LAK gives monoclinic HfO2 [P21/c] a theoretical E_gap of 4.71 eV. In experiments on it, the band gap is 5.8 eV (monoclinic). vdW-DF-cx predicts that orthorhombic Mg10Si3O14(OH)4 [No. 34] has a single-crystal elastic constant C33 of 268 GPa, a single-crystal elastic constant C44 of 86.3 GPa and a single-crystal elastic constant C66 of 85.9 GPa. vdW-DF3-opt2 predicts that cubic barium titanate [No. 221] has a formation energy per atom of -3.37 eV atom⁻¹. Experimentally, BaTiO3 (P4mm) has a formation enthalpy of -1659.8 kJ/mol (298 K). DFT-PBEsol gives Cu3N [Pm-3m] a formation energy per atom of 0.27 eV atom⁻¹. In the lab, Cu3N (Pm-3m) shows a formation enthalpy of 17.8 kcal/mol (298 K). DFT-PBEsol gives Ba2YInSe5 [Cmc21] a formation energy per atom of -1.66 eV atom⁻¹. revTPSS gives NaCl-type strontium telluride a single-crystal elastic constant C33 of 81.1 GPa, a single-crystal elastic constant C44 of 14.9 GPa and a single-crystal elastic constant C66 of 14.9 GPa. DFT-HSE06 gives alpha-titanium [No. 194] a θD of 510 K. Experimentally, it has a Debye temperature of 425 K (calorimetric, low-temperature specific heat). DFT-r2SCAN gives C15 ScAl2 an average volume per atom of 18.0 Å³ per atom. r2SCAN+rVV10, corrected for spin-orbit coupling gives pyrochlore Sn2Ta2O7 a theoretical minimum direct energy gap of 1.60 eV. revPBE+D3 gives NaCeP2Se6 [P21/c] a formation energy per atom of -0.75 eV atom⁻¹. DFT-PBEsol gives spinel ZnFe2O4 [Fd-3m] a formation energy per atom of -1.34 eV atom⁻¹. Experiment gives it a formation enthalpy of -1171.9 kJ/mol (franklinite, 298 K). OFR2 gives cubic magnesium plumbide (Mg2Pb) [No. 225] a single-crystal elastic constant C33 of 75.8 GPa, a single-crystal elastic constant C44 of 35.8 GPa and a single-crystal elastic constant C66 of 35.8 GPa. Experiment gives it a C44 of 30.9 GPa. BEEF-vdW predicts that hexagonal Hf5Sn3 intermetallic [No. 193] has a formation energy per atom of -0.32 eV atom⁻¹. revPBE gives orthorhombic yttrium fluoride [No. 62] a formation energy per atom of -3.97 eV atom⁻¹. As measured, it has a formation enthalpy of -1718.8 kJ/mol (298 K). B3LYP gives delta′-LiAl3 [No. 221] a single-crystal elastic constant C33 of 139 GPa, a single-crystal elastic constant C44 of 24.3 GPa and a single-crystal elastic constant C66 of 24.3 GPa. PBE+D3 predicts that orthorhombic barium zinc fluoride (BaZnF4) [No. 36] has a high-frequency dielectric constant of 2.51. revPBE+D3 gives B33 ZrNi [No. 63] a formation energy per atom of -0.46 eV atom⁻¹. In experiments on ZrNi (Cmcm), the formation enthalpy is -97.1 kJ/mol (powder, calorimetry). r2SCAN+rVV10 with independent particles and HSE06's gap gives tetragonal Sr2CuO2Br2 [No. 139] (r2SCAN+rVV10 optimized structure) a high-frequency dielectric constant of 4.03. optB88-vdW predicts that bismuthinite (bismuth sulfide) [No. 62] has a single-crystal elastic constant C33 of 65.3 GPa, a single-crystal elastic constant C44 of 30.7 GPa and a single-crystal elastic constant C66 of 5.9 GPa. BEEF-vdW gives rock-salt sodium hydride a formation energy per atom of -0.23 eV atom⁻¹. As measured, it has a formation enthalpy of -56.275 kJ/mol, or -0.29163 eV/atom (298.15 K). AM05 predicts that CsCl-type HfRh has an average volume per atom of 16.8 Å³ per atom. Experimentally, HfRh (Pm-3m) has a volume of 16.80 Å³/atom (diffraction). optB86b-vdW predicts that fluorite uranium dioxide has a U spin moment of 1.68 Bohr magnetons. When it is measured, the ordered moment is 1.8 μB (for U, neutron diffraction). OFR2 gives Nb2AlC MAX phase a single-crystal elastic constant C33 of 309 GPa, a single-crystal elastic constant C44 of 146 GPa and a single-crystal elastic constant C66 of 109 GPa. an optimally tuned hybrid with spin-orbit coupling gives orthorhombic CsCdAuS2 (cesium cadmium gold sulfide) [No. 67] (r2SCAN+rVV10 optimized structure) a theoretical E_gap of 3.48 eV. In experiments on CsCdAuS2 (phase not stated), the band gap is 3.0 eV.